DFT results

B3PW91 run on MgVSbO₆ (space group Cm) finished: calculated E_g^dir = 3.797 eV
HSE06 hybrid DFT run on Mg₂GaAl₃O₈ (space group R3m), +1.2% biaxial strain parallel to (101̄0) finished: calculated E_g^dir = 5.233 eV, directionally averaged hole effective mass (harmonic mean) = 1.571 m0, energy relative to the unstrained structure = 3.098 meV/atom, avg. in-plane stress (+ = tension) = 4.549 GPa
HSE06 hybrid DFT run on RaO (space group F4̄3m) finished: polycrystalline shear wave velocity = 1.174 km s⁻¹, Debye temperature derived from elastic moduli = 129.9 K
r2SCAN meta-GGA run on MoSn3S6Se2 (space group C2/m), at 3 GPa finished: longest Sn–X distance (X = first-shell neighbor) = 2.677 Å, change in cell volume = -6.377 %
optB86b-vdW run on Mg₃Pd₄Ga₂ (space group P3̄m1), +2.4% (0001) biaxial strain, out-of-plane dimension fixed (remark: doubtful) finished: density of states within about 0.2 eV of the Fermi energy = 0.376 states/eV per atom
DFT-LDA run on CoPt₂Cu (space group P4/mmm) finished: calculated band gap = 0.00 eV
DFT (PBEsol) run on rhombohedral double perovskite Ba₂BiTaO₆, at p = 12 GPa finished: change in cell volume = -7.338 %
r2SCAN meta-GGA run on MgAgCl₃ (space group R3̄) finished: calculated band gap = 3.58 eV
MACE-MPA-0 (machine-learned potential) run on TlCuF3 (space group Pm-3m) finished: bulk modulus K = 67 GPa
DD-PBE0 run on delafossite CuAlO2 (space group R-3m), +3% uniaxial strain along [1-100] (remark: doubtful: the result may owe much to the strain of another method's geometry) finished: calculated band gap = 3.51 eV
HISS run on Ca₂NiAu₃Ga₄ (space group P4̄m2), +2.4% biaxial strain parallel to (100) (remark: doubtful) finished: energy relative to the unstrained structure = 7.205 meV/atom
r2SCAN meta-GGA run on Ta2Mo4C3 (space group C2/m), C2/m order with 50% unlike pairs finished: density of states within about 0.2 eV of the Fermi energy = 0.405 states/eV per atom
DFT (PBEsol) run on W₂Pt₄Ni₃ (space group C2/m), uniaxial [100] strain of -2.4% finished: density of states within about 0.2 eV of the Fermi energy = 0.461 states/eV per atom, energy relative to the unstrained structure = 7.787 meV/atom, axial stress under uniaxial loading (tensile positive) = -7.629 GPa
r2SCAN meta-GGA run on InGa₆Sb₇ (space group R3) finished: conduction-band effective mass = 0.02 m0
r²SCAN+D3(BJ) run on Ti₂Pt₃S₄Se₆ (space group P3m1), at p = 8 GPa finished: a-axis lattice constant = 3.554 Å, length of lattice vector c = 24.78 Å, density = 7.862 g/cm^3, mean NN distance = 2.442 Å, smallest first-neighbour distance of selenium = 2.452 Å, longest Se–X distance (X = first-shell neighbor) = 2.556 Å
MS-B86bl run on BaSrRu2O6 (space group P3m1) (remark: doubtful: it includes the strain energy of another functional's geometry) finished: formation energy per atom = -1.67 eV/atom
r2SCAN meta-GGA run on TaNb₂C (space group Cmmm) finished: lowest Γ-point phonon frequency excluding acoustic modes (imaginary reported as negative) = 104.1 cm^-1
PET-OMat-S (machine-learned potential) run on MoMnGaC (space group P3̄m1) finished: lowest Γ-point phonon frequency excluding acoustic modes (imaginary reported as negative) = 77.71 cm^-1
DFT (PBEsol) run on TiMo₂Cu (space group P4mm) finished: density of states within about 0.2 eV of the Fermi energy = 0.908 states/eV per atom, mean Fermi speed = 2.507 10⁵ m/s
SOGGA run on Ti₂Cu₃ (space group P4/nmm), shear strain of +3.38% between the [100] and [001] directions finished: calculated band gap = 0.00 eV
DFT (PBEsol) run on NiZnAs (space group F-43m) finished: formation energy per atom = -0.25 eV/atom
rev-vdW-DF2 run on C6H3F3 (space group C2/c) finished: calculated E_g^dir = 4.431 eV
DSH run on Pb₄Cd₂O₄BrCl₃ (space group P1) finished: calculated band gap = 4.05 eV
DFT-LDA run on C₂H₄N₂Se₂ (space group P2₁/c), in the C₂H₄N₂S₂ lattice (remark: doubtful) finished: directionally averaged hole effective mass (harmonic mean) = 1.989 m0
DFT (PBEsol) run on CrNi3 (space group Pmmm) finished: lowest Γ-point phonon frequency excluding acoustic modes (imaginary reported as negative) = 152.1 cm^-1
HSE06 hybrid DFT run on LuInSn2 (space group P4/nmm), +3% shear strain between [110] and [001] finished: calculated band gap = 0.00 eV
PBEsol+DMFT run on MnB4 (space group Pnnm), +1.5% uniaxial strain along [100] finished: calculated band gap = 0.00 eV
optB88-vdW run on Pt5Ni4Co (space group P4/mmm) finished: net magnetic moment μ = 0.59 Bohr magnetons per atom
SevenNet-l3i5 (machine-learned potential) run on PbMn₂F₆ (space group P3̄1m) finished: mean atomic volume = 16.2 Å³/atom
DFT-LDA run on Cu₂ZnBr₂I₂ (space group P1) (remark: doubtful: it includes the strain energy of another functional's geometry) finished: formation energy per atom = -0.66 eV/atom
DFT (PBEsol) run on VS2 (space group Pa-3), spins up-up-down-down finished: mean NN distance = 2.258 Å
r2SCAN meta-GGA run on ZnAl₂O₄ spinel, +1.2% biaxial strain parallel to (111) finished: mean atomic volume = 9.6 Å³/atom [observed: unstrained ZnAl2O4 (Fd-3m): volume = 9.46 Å³/atom (diffraction)]